Within DFT (r2SCAN), ordered Sc₀.₃₇₅Ga₀.₆₂₅N (I4̄m2) is found to have a volume of 12.6 Å³/atom.
A titanium atom occupying a manganese lattice site (Ti(Mn)) in W-Mn compound WMn₂ (Fd3̄m) (1 of 16 replaced) was studied in DFT (r2SCAN), where its density of states within about 0.4 eV of the Fermi level equals 1.252 states/eV per atom.
A titanium atom occupying a niobium lattice site (Ti(Nb)) in beta-Nb₂C (1 of 18 replaced) was studied in MS1, where its density of states within about 0.4 eV of the Fermi level equals 0.499 states/eV per atom.
A carbon atom occupying a phosphorus lattice site (C(P)) (5-fold site) in tungsten phosphide WP₂ (Cmc2₁) (4.17% C substitution) was studied in DFT (r2SCAN), where its density of states within about 0.4 eV of the Fermi level equals 0.185 states/eV per atom.
The (100) surface of Rb2AgBiCl6 (I4/m) (11.0 Å film) was studied in DFT (PBEsol), where its surface energy equals 0.20 J/m2.
Within TASK, the sodium copper fluoride NaCuF₃ (Pnma) is found to have a largest spin moment on one atom of 0.776 μB.
Within rVV10, a nanosheet of ordered GaSe₀.₅S₀.₅ (Pmn2₁) (thickness 1 layer) is found to have an electron affinity of 4.25 eV.
the niobium sulfide Nb₂S₅ (C2/c) was studied in PET-OMAD-S (machine-learned potential), where its bulk modulus equals 34 GPa.
The (11-20) surface of CsInVCl6 (P312) (9.8 Å film) was studied in PBEsol+SOC (remark: not the ground state; doubtful: it includes the strain energy of another functional's geometry), where its surface energy equals 0.24 J/m2.
the yttrium manganese aluminum silicide Y₃MnAl₃Si₂ (P6̄2m) was studied in DFT (PBEsol), where its formation energy equals -0.64 eV/atom.
A chromium atom occupying a molybdenum lattice site (Cr(Mo)) in V-Mo-Al compound V₂MoAl (P4₂/mmc) (1 of 8 replaced) was studied in DFT (r2SCAN), where its substitution energy equals 0.51 eV.
A (100)-oriented surface of Co-Cu compound Co₂Cu₅ (Immm) (6.1 Å thick film) was studied in DFT (PBEsol), where its surface energy equals 2.15 J/m2.
ScMo2AlIn3 (Fmm2) was studied in DFT (PBEsol), where its formation energy equals -0.05 eV/atom.
Nb₃WCN₃(112̄0) surface (P3m1) (7.3 Å thick film) was studied in r2SCAN+D3(BJ)-ATM, where its density of states within about 0.2 eV of the Fermi level equals 0.512 states/eV per atom.
Within PET-OMat-S (machine-learned potential), Sr3MnNi2O9 (P-3m1) is found to have an elastic Debye temperature of 442.1 K.
Within DFT (r2SCAN), the Ni-Ga-Al compound Ni₆Ga₈Al (R3̄) is found to have a theoretical band gap of 0.00 eV.
Within DFT (PBEsol), a (100)-oriented surface of Co-Ni-Cu compound Co₄Ni₈Cu (C2/m) (11.6 Å thick film) is found to have a surface energy of 2.91 J/m2.
A neutral As-on-Al antisite (site 1 of 2) in In3Ga2Al2As7 (P1) (28-atom cell, from the pure elements) was studied in SevenNet-l3i5 (machine-learned potential), where its formation energy equals 1.54 eV.
A (112̄0)-oriented surface of Rh-Co-Pt compound RhCo₃Pt (R3m) (7.8 Å thick film) was studied in DFT (PBEsol), where its net magnetic moment equals 1.22 μB/atom.
A neutral Ir interstitial in BaIrGa2 (P63/mmc) (32-atom cell) was studied in DFT (r2SCAN), where its largest shift of a host atom equals 0.636 Å.
Within mBEEF, a (10-11) film of Fe3SnGe (about 8 Å thick (on the ordered crystal's own axes), with Os for the outermost Fe) is found to have a density of states within about 0.2 eV of the Fermi level of 0.586 states/eV per atom, a spin polarisation near the Fermi level of -11.27 % and a largest spin moment on one atom of 2.414 μB.
Within DFT (r2SCAN), a neutral titanium antisite on the germanium site (Ti(Ge)) in TiGeO₄ (P2₁2₁2) (24-atom host supercell, chemical potentials taken from the elemental phases) is found to have a formation energy of -4.74 eV.
Sn substituting for In in AuCu4In (F-43m) (1 in 4) was studied in DFT (PBEsol), where its substitution energy equals 0.07 eV.
Experiment gives bulk LaBr3 (P63/m) an optical gap of 5.4 eV (10 K, synchrotron luminescence excitation spectra). Within sX-LDA, hexagonal LaBr₃(0001) surface (20.0 Å thick film) is found to have a theoretical band gap of 4.26 eV.